Simulation summary

[DFT-PBEsol] Ge3SSe2 in P-3m1: lowest zone-center optical phonon frequency (negative if imaginary) = -81.91 cm^-1
[DFT-PBEsol] RhCo4 in R-3m, +1.5% uniaxial strain along [0001], other dimensions held: magnetic moment = 1.45 μB per atom
[DFT (LDA)] NiO3Sb in P4mm, keeping the SbMnO3 lattice: magnetic moment = 0.00 μB per atom
[SevenNet-l3i5 (machine-learned potential)] ordered W0.75Mo0.25Ge0.25Si1.75 in Cm, +3.6% equibiaxial strain in (001): energy relative to the unstrained structure = 37.04 meV per atom, average in-plane normal stress (+ tensile, − compressive) = 11.02 GPa
[DFT-PBE] BeCdP4Si2 in I-4, pressurized to 8 GPa (remark: without LO-TO splitting): maximum zone-center phonon frequency (no LO-TO splitting) = 576 cm^-1
[PBE+D3(BJ)] W2SeTe3 in P3m1: bulk elastic modulus = 51 GPa
[DFT (r2SCAN)] HfMg4O8Si in F-43m: formation energy = -3.11 eV atom⁻¹
[PW91] As2Ga3P in I-4m2, keeping the Al3PAs2 lattice: harmonic average of the effective mass of holes over crystal directions = 0.106 m0
[DFT (r2SCAN)] hafnium dioxide in Pca21, pressurized to 10 GPa: theoretical smallest direct gap = 5.231 eV [experiment: HfO2 (phase not stated) at ambient pressure: smallest direct gap 5.9 eV]
[DFT-PBEsol] Li2Ni3O8Sb in R-3m, +1.5% equibiaxial strain in (0001): strain component in the direction normal to (0001) = -1.058 %
[mBJ] spinel magnesium thioindate: harmonic average of the effective mass of holes over crystal directions = 0.945 m0
[DFT-PBE] Ti2NbAl5 in Pmm2: formation energy = -0.39 eV atom⁻¹
[PBE+U] Na3VF7 in P4/mbm: cell parameter a = 7.675 Å, c lattice constant = 5.235 Å
[DFT-PBEsol] O12Si3Sn2Ti in P2, -1% equibiaxial strain in (100): V/N = 14.9 Å3/atom
[HSE06@PBE] α-GeTe in R3m, -0.8% biaxial strain in the (0001) plane: theoretical smallest direct gap = 0.753 eV
[DFT-PBEsol] OSTi2 in Imm2, uniaxially strained by +1% along [100]: V/N = 12.2 Å3/atom
[DFT-PBEsol] tungstic oxide in Cmcm, [100] axis strained by -3%, remaining dimensions unchanged (remark: doubtful): harmonic average of the effective mass of holes over crystal directions = 1.603 m0
[DFT-PBEsol] Au3Co3Sn2 in Amm2 (remark: doubtful): cell parameter a = 4.081 Å, c lattice constant = 11.20 Å
[WC] Fe2PtPd in Pmmm: mean density of states in a window of roughly ±0.2 eV centred on EF = 0.644 states/eV per atom, mean carrier speed at the Fermi energy = 4.438 10⁵ m/s, spin polarization near EF = -44.01 %, largest local magnetic moment (spin contribution) = 2.825 Bohr magnetons
[DFT-PBEsol] ordered Pd2Ge0.25Si0.75 in Imm2, pressurized to 4 GPa: V/N = 13.9 Å3/atom
[PET-OMat-S+D3(BJ) (machine-learned potential)] ordered GaTe0.5Se0.375S0.125 in P3m1: formation energy = -0.42 eV atom⁻¹
[DFT-PBEsol] CaO6PbTi2 in P4/mmm: V/N = 11.7 Å3/atom
[WC] cobalt pentlandite (Co9S8): mean density of states in a window of roughly ±0.4 eV centred on EF = 0.413 states/eV per atom
[DFT-PBEsol] AuCeSn in P63mc, uniaxially strained by -1% along [0001]: cell parameter a = 4.745 Å, c lattice constant = 7.329 Å, theoretical density = 10.59 g/cm³, mean nearest-neighbour distance = 2.895 Å, shortest Ce–X distance (X in the first shell) = 3.059 Å, largest Ce–ligand distance in the first coordination shell = 3.664 Å [experiment: unstrained AuCeSn (P63mc): a = 4.727, c = 7.716 Å (diffraction)]